First-principles data

At the PET-OMAD-S (machine-learned potential) level, CsK5As2 [P3m1] shows a V/N of 38.1 Å³ per atom. According to PET-MAD-S 1.6 (machine-learned potential), orthorhombic Rh3Zn [Imm2] (-0.75% isotropic strain within the (100) plane) has a V/N of 13.5 Å³ per atom. According to PET-OMat-S (machine-learned potential), rhombohedral erbium oxide fluoride (+2% isotropic strain within the (0001) plane) has a V/N of 13.3 Å³ per atom. At the MACE-MPA-0 (machine-learned potential) level, monoclinic CsInAs [C2/m] shows a V/N of 36.7 Å³ per atom. According to DFT-r2SCAN, tetragonal SrCaNi8Sn4 [I422] has a V/N of 16.6 Å³ per atom. At the BEEF-vdW level, trigonal Sb4S3Se2Te [P3m1] shows a V/N of 29.2 Å³ per atom. At the DFT-r2SCAN level, monoclinic Cu2TlAlSe4 [C2] shows a V/N of 23.6 Å³ per atom. At the DFT-r2SCAN level, trigonal NiAgAl4 [P3m1] shows a V/N of 14.8 Å³ per atom. According to MACE-MPA-0 (machine-learned potential), orthorhombic ZrAu3 [Pmmn] (-1.5% isotropic strain within the (010) plane) has a V/N of 18.6 Å³ per atom. According to DFT-r2SCAN, LiGaSnSe4 [I-4] has a V/N of 26.7 Å³ per atom. According to r2SCAN+D3(BJ), monoclinic C7H8S [P2_1] (+2.4% isotropic strain within the (010) plane) has a V/N of 10.4 Å³ per atom. At the MACE-MPA-0 (machine-learned potential) level, monoclinic CoCuAl4 [C2/m] shows a V/N of 13.5 Å³ per atom. At the DFT-r2SCAN level, monoclinic CuSn2Sb3 [Cc] shows a V/N of 31.7 Å³ per atom. According to DFT-PBEsol, Cu2CaGeS2Te2 [P1] has a V/N of 23.4 Å³ per atom. At the DFT-r2SCAN level, tetragonal Fe4Pt5Ni [P4/mmm] (external pressure of 1.5 GPa) shows a V/N of 13.7 Å³ per atom. According to GFN1-xTB (tight binding), monoclinic Sn3Ge2Si7 [Cm] (uniaxial [001] strain of +1.2%) has a V/N of 24.3 Å³ per atom. At the rev-vdW-DF2 level, rhombohedral cadmium carbodiimide (CdCN2) [R-3m] shows a V/N of 13.4 Å³ per atom. In the lab, it shows a volume of 13.10 Å³/atom (diffraction). At the WC level, rhombohedral AuVS2 [R-3m] (external pressure of 10 GPa) shows a V/N of 15.1 Å³ per atom. Measurements on AuVS2 (P63/mmc) at ambient pressure find a volume of 16.49 Å³/atom (diffraction). At the DFT (LDA) level, tetragonal NbIr2Co [P4/mmm] shows a V/N of 13.5 Å³ per atom. According to r2SCAN-L, orthorhombic TiV2C2 [Immm] has a V/N of 11.1 Å³ per atom. According to DFT-PBEsol, hexagonal PrPtPdGa [P6_3mc] has a V/N of 19.0 Å³ per atom. At the DFT-r2SCAN level, monoclinic BaAl4S7 [C2/c] shows a V/N of 25.2 Å³ per atom. As measured, BaAl4S7 (Pmn21) has a volume of 22.61 Å³/atom (293 K, diffraction). According to DFT-r2SCAN, rhombohedral Cu6Sn [R-3m] has a V/N of 13.0 Å³ per atom. At the SevenNet-0 (machine-learned potential) level, orthorhombic La6GeBi2 [Amm2] (remark: doubtful) shows a V/N of 33.5 Å³ per atom.